{"formula": "TaCo2", "sg": "Cmmm", "observed": "TaCo2 (Fd-3m): volume 12.59 Å³/atom (diffraction)", "xc": "r²SCAN", "V/N [A^3/atom]": 12.4}
{"formula": "Sn3CuAu2", "sg": "R-3c", "xc": "HSE", "minimum optical phonon frequency ω_min at the Γ point (imaginary modes negative) [1/cm]": 44.42}
{"formula": "Mg2Pb2SSe3", "sg": "P3m1", "xc": "MACE-MPA-0 (machine-learned potential)", "remark": "without LO-TO splitting", "highest Γ-point phonon frequency [1/cm]": 319}
{"formula": "MoIrCo5Al", "sg": "Amm2", "case": "-1.5% biaxial strain in the (100) plane, other dimensions held", "xc": "GGA-PBEsol", "calculated electronic band gap [eV]": 0.00}